Simulation summary

## ordered Ga0.5Al0.5N in R3m, Sn incorporated on the Ga sublattice (Sn_{Ga}) (site 2 of 4), 25% Sn-doped
DFT (LDA) results
remark: doubtful: the moment doesn't fit the electron count, so bands are partly filled on this k-mesh
total spin moment ms of the cell: 0.654 Bohr magnetons
largest atomic spin magnetic moment: 0.291 Bohr magnetons

## WTe2 in Pmn21, freestanding sheet, layer count 1
DFT (LDA) results
work function φ: 4.7 eV
lab value: WTe2 (Pmn21): work function = 4.9 eV ((001) face, laser ARPES)

## IrPtGe2 in Pmn21
DFT-PBEsol results
formation enthalpy: -0.5 eV per atom

## Ba4ZrSnTi2O12 in Pmm2
PBE0 results
calculated E_gap: 5.0 eV